Calculated properties

Task: estimate the WC result for Al2 Pt1 Ti1 (Fm-3m, cubic).
Answer: calculated bandgap 0.00 eV

Q: What does DFT-r2SCAN give for As2 La1 Mg1 Ni2 (P-3m1, trigonal) (remark: without LO-TO splitting)?
A: The highest phonon wavenumber at q = 0 (without LO–TO splitting) is 276 cm-1.

Task: estimate the DFT-r2SCAN result for Nb1 O4 Tl1 (Pnc2, orthorhombic).
Answer: V/N 12.9 Å³/atom

Task: estimate the DFT-PBEsol result for Ca4Ga2Al (R-3m).
Answer: c33 68.34 GPa, c44 24.47 GPa, ν_VRH 0.230, longitudinal wave speed c_L in a polycrystal 4.622 km s⁻¹, transverse sound velocity v_t of the polycrystalline aggregate 2.738 km s⁻¹ and θ_D from elastic constants 301.5 K

Q: What does HISS give for Ag2 Ba1 Mg1 Zn1 (Imm2, orthorhombic)?
A: The V/N is 25.5 Å³/atom.

Task: estimate the DFT-HSE06 result for Zn4S3Se (I4/mmm) (remark: doubtful).
Answer: calculated direct band gap 1.002 eV

Task: estimate the PET-OMat-S (machine-learned potential) result for O4 Si1 Zn2 (I-42d, tetragonal).
Answer: V/N 11.8 Å³/atom
In the lab, O4 Si1 Zn2 (R-3) shows a volume of 12.52 Å³/atom (diffraction).

Q: What does DFT-PBEsol give for Al1 O1 Sr3 (Pm-3m, cubic)?
A: The B_0 is 43 GPa.

Task: estimate the PET-OMat-S (machine-learned potential) result for C1 Si4 Sn1 (Imm2, orthorhombic).
Answer: V/N 18.8 Å³/atom

Q: What does DFT-PBEsol give for Bi2 K1 Mg4 Sb1 (P4/mmm, tetragonal) (+1.6% uniaxial strain along [001])?
A: The lowest zone-center optical phonon frequency (negative if imaginary) is 41.16 cm-1.

Task: estimate the DFT-r2SCAN result for La1 Pt2 Y1 (Amm2, orthorhombic) (+1.6% biaxial strain in the (001) plane).
Answer: maximum distance from Y to its first-shell neighbors 3.068 angstrom and strain along the (001) plane normal -1.657 %

Task: estimate the rMS-RPBEl result for Ge3 Sn1 (R3m, rhombohedral) (remark: doubtful: it includes the strain energy of another functional's geometry).
Answer: E_f 0.06 eV atom⁻¹

Q: What does DFT-PBEsol give for ZrPdAl (P63/mmc) (remark: without LO-TO splitting)?
A: The highest phonon wavenumber at q = 0 (without LO–TO splitting) is 306 cm-1.

Q: What does DFT-PBEsol give for Ag1 Ni2 Zn1 (P4/mmm, tetragonal)?
A: The lowest zone-center optical phonon frequency (negative if imaginary) is 135.1 cm-1.

Q: What does DFT-PBEsol give for fluorite CaF2 (+3.38% shear strain between [110] and [001])?
A: The ε_s is 8.1.
Measurements on unstrained CaF2 (fluorite, Fm-3m) find a static permittivity of 6.81.

Task: estimate the DFT-r2SCAN result for Ag1 Ru1 V1 Zn1 (F-43m, cubic) (on the lattice of VRuRhZn).
Answer: ⟨d_NN⟩ 2.581 angstrom and Ag-site bond length averaged over the 8 nearest neighbours 2.581 angstrom

Q: What does DFT-HSE06 give for La1 Ni1 Si2 (R-3m, rhombohedral)?
A: The V/N is 18.1 Å³/atom.

Q: What does WC give for Al1 Mn1 (P4/mmm, tetragonal) (at 15 GPa)?
A: The magnetization M is 0.88 μ_B/atom.

Task: estimate the DFT-PBEsol result for MgZnSn2As4 (Pc) (on the lattice of MgZnGe2As4).
Answer: lowest zone-center optical phonon frequency (negative if imaginary) 18.85 cm-1

Task: estimate the DD-PBE0 result for Cs1 Ga1 S2 (R-3m, rhombohedral) (on the lattice of CsScS2).
Answer: calculated direct band gap 2.421 eV

Q: What does DFT-r2SCAN give for Cd2 Hg3 S5 (R3m, rhombohedral) (remark: without LO-TO splitting)?
A: The highest phonon wavenumber at q = 0 (without LO–TO splitting) is 288 cm-1.

Task: estimate the MACE-MPA-0+D3(BJ) (machine-learned potential) result for In1 La1 O3 (P63/mmc, hexagonal).
Answer: V/N 15.8 Å³/atom
Experimentally, In1 La1 O3 (Pnma) has a volume of 13.97 Å³/atom (295 K, diffraction).

Task: estimate the PBEsol+D3(BJ)+SOC result for Br1 Cl3 Cs1 Mg1 Rb1 (I4mm, tetragonal) (+3% biaxial strain in the (001) plane).
Answer: total energy per atom referenced to zero strain 8.028 meV atom⁻¹ and mean in-plane normal stress in the tension-positive convention 1.381 GPa

Task: estimate the rev-vdW-DF2 result for Cs3Ag2Cl2Br3 (I4/mmm) (+1% uniaxial strain along [110]).
Answer: V/N 37.6 Å³/atom

Task: estimate the GW (G0W0 from HSE06) result for Bi4 P2 S1 Se3 (Cm, monoclinic) (remark: doubtful: the step to a band edge, which was taken from another method's bands, may not hold here).
Answer: calculated bandgap 0.68 eV

Task: estimate the WC result for L12 FePd3 (+4.5% biaxial strain in the (110) plane, other dimensions held).
Answer: magnetization M 1.08 μ_B/atom
Experiment gives unstrained FePd3 (Pm-3m) a saturation moment per atom of 1.147 μB (experimental moment per unit cell).

Task: estimate the DFT-HSE06 result for La2 O5 Te2 Zr2 (I4/mmm, tetragonal) (at 6 GPa).
Answer: lowest zone-center optical phonon frequency (negative if imaginary) 49.88 cm-1

Task: estimate the DFT-HSE06 result for CaSc2Te3 (P-3m1).
Answer: lowest zone-center optical phonon frequency (negative if imaginary) 82.28 cm-1

Q: What does DFT-r2SCAN give for Br2 Cs2 F4 Te1 (I4/mmm, tetragonal)?
A: The calculated bandgap is 2.76 eV.

Task: estimate the SevenNet-0 (machine-learned potential) result for chalcopyrite ZnGeP2 (I-42d) (+1% biaxial strain in the (110) plane, other dimensions held).
Answer: lowest zone-center optical phonon frequency (negative if imaginary) 89.40 cm-1

Q: What does mBEEF give for La1 P2 Sc1 (P4/mmm, tetragonal)?
A: The E_f is -1.53 eV atom⁻¹.

Task: estimate the DFT-r2SCAN result for As1 Au1 O4 Pb1 (P-1, triclinic).
Answer: lowest zone-center optical phonon frequency (negative if imaginary) 42.33 cm-1, ⟨ε_∞⟩ 4.500 and n_avg (long-wavelength limit, mean over directions) 2.121